Computed values

[r²SCAN] marcasite-type RuP2 (space group Pnnm): VRH shear modulus G = 153.1 GPa, E_Hill = 366.4 GPa, VRH Poisson's ratio = 0.196, polycrystalline longitudinal sound velocity = 8.084 km s⁻¹, shear sound speed (polycrystalline) = 4.970 km s⁻¹
[GGA-PBEsol] AlBN2 (space group P3m1), -2.4% biaxial strain in (0001), no Poisson relaxation: lowest q = 0 optical phonon frequency ν_opt (minus sign if imaginary) = 298.0 cm-1, one-third of the trace of the high-frequency dielectric tensor = 4.930
[GGA-PBE] Li2CoRhO4 (space group C2/m), -1% biaxial strain in the (100) plane: unit-cell parameter a = 9.600 Å, b-axis length = 2.915 Å, unit-cell edge length c = 5.115 Å, volumetric mass density = 5.647 g/cm³, mean nearest-neighbour (NN) spacing = 1.991 Å, shortest Li–neighbor distance in the first coordination shell = 2.083 Å
[rev-vdW-DF2] BiVAs2Cl2 (space group P-6m2): electronic density of states near the Fermi level (within about 0.2 eV) = 0.796 states/eV per atom, electron spin polarization in an energy window around EF = 54.75 %, highest spin moment of any atom = 0.745 μB
[HSE06@PBE] ZrHfSiO6 (space group P2): calculated minimum direct band gap = 6.475 eV
[GFN1-xTB (tight binding)] δ-titanium nitride, -1.5% equibiaxial strain in (110): total energy per atom referenced to zero strain = 4.320 meV/atom, mean in-plane normal stress in the tension-positive convention = -5.896 GPa
[r²SCAN] NaMnAs (space group P4/nmm): calculated minimum direct band gap = 1.085 eV
[GGA-PBEsol] body-centered cubic nickel: volumetric mass density = 9.324 g/cm³, mean nearest-neighbour (NN) spacing = 2.386 Å, unit-cell parameter a = 2.755 Å, ⟨d⟩ from the Ni site to its 8 NNs = 2.386 Å [lab value: Ni (Im-3m): a = 2.82 Å (film, 3.5 nm, grazing-angle XRD); Ni (fcc, Fm-3m): density 8.9 g/cm³ (298 K)]
[LDA] As2O5 (arsenic pentoxide) (space group Fdd2), -1.2% equibiaxial strain in (100) (remark: doubtful): hole effective mass (harmonic mean over directions) = 2.167 m_0
[GGA-PBEsol] BaCaTi2O6 (space group P4/mmm), constrained to the BaSrTi2O6 lattice: mean nearest-neighbour (NN) spacing = 2.109 Å, ⟨d⟩ from the Ca site to its 12 NNs = 2.732 Å
[PET-OMat-S (machine-learned potential)] VFeP (space group F-43m): lowest q = 0 optical phonon frequency ν_opt (minus sign if imaginary) = 312.9 cm-1
[GGA-PBE] Pb3S2Se (space group Cmmm) (remark: doubtful: the cells may differ in a second way, such as a distortion that only some of them made, so their differences needn't come from the stated change): volumetric mass density = 7.528 g/cm³, mean nearest-neighbour (NN) spacing = 3.017 Å